Simulation summary

Within HSE, PdFeF6 in R-3 is found to have a magnetization M of 0.50 μB per atom. Heusler AlCo2Nb was studied in SOGGA, where its magnetization M equals 0.50 μB per atom. Experiment gives AlCo2Nb (Fm-3m) a saturation moment per atom of 0.338 μB (L2_1). Within HISS, AlIrU in P-62m is found to have a magnetization M of 0.73 μB per atom. Experimentally, it has a net moment of 0.32 μB/atom (at a low temperature, by magnetisation measurements, on a single crystal). Within GGA-PBEsol, Mg2Fe2OTe3 in P-4m2 (FM configuration) is found to have a magnetization M of 0.78 μB per atom. Within MGGAC, MnAu6Ag2 in C2/m (+2.4% biaxial strain in the (100) plane) is found to have a magnetization M of 0.50 μB per atom. Within HSE, ferberite (ferrous tungstate) is found to have a magnetization M of 0.67 μB per atom. Within OFR2, Al2Fe7 in P-3m1 (at a pressure of 5 GPa) is found to have a magnetization M of 1.62 μB per atom. Ca2RuIrO6 in C2/m was studied in HSE (remark: doubtful), where its magnetization M equals 0.10 μB per atom. Mn3FePt4 in P4/mmm was studied in r²SCAN (remark: not the ground state), where its magnetization M equals 2.16 μB per atom. Within SCAN+rVV10, VMoTe4 in P-3m1 (biaxially strained by +2% in the (0001) plane) is found to have a magnetization M of 0.17 μB per atom. nickel(II) niobate in P4_2/mnm was studied in r2SCAN+rVV10, where its magnetization M equals 0.22 μB per atom. MnMg6O8 in Fm-3m was studied in LDA, where its magnetization M equals 0.20 μB per atom. C14H24N2NiO15P4 in C2/c (biaxially strained by +2% in the (001) plane) was studied in r2SCAN+rVV10, where its magnetization M equals 0.03 μB per atom. Within optB88-vdW, Ga3Co4Cr in P4/mmm is found to have a magnetization M of 0.43 μB per atom. In experiments on CoCr0.25Ga0.75 (alloy), the saturation moment per atom is 0.35 μB (0 K, quenched, bulk magnetic measurements). Within WC, Fe5Pt6Pd in Cmmm is found to have a magnetization M of 1.46 μB per atom. PtNiFe2 in P4/mmm was studied in r2SCAN+SOC, where its magnetization M equals 1.74 μB per atom. Within LDA, C12H11Cl3CoN6 in P-1 (at a pressure of 2 GPa) is found to have a magnetization M of 0.09 μB per atom. UAsTe in P4/nmm was studied in MVS, where its magnetization M equals 0.79 μB per atom. Measurements on UAsTe (I4/mmm) find a saturation moment per atom of 0.43 μB (magnetization). Within LDA (VWN), GaNi2Co in P4/mmm (biaxially strained by -2% in the (001) plane) is found to have a magnetization M of 0.44 μB per atom. Within AM05, MnMgF6 in P312 is found to have a magnetization M of 0.38 μB per atom. Within LDA, TlOsI6 in R-3m is found to have a magnetization M of 0.00 μB per atom. W2Co3Al in P4/mmm (on the lattice of Ti2Co3Al) was studied in vdW-DF-C09, where its magnetization M equals 0.56 μB per atom. Within LDA+SOC, Pt4Co in I4/mmm (moments aligned ferromagnetically) is found to have a magnetization M of 0.50 μB per atom. ZrCr4Se8 in P-3m1 (moments aligned ferromagnetically) was studied in HSE, where its magnetization M equals 0.91 μB per atom.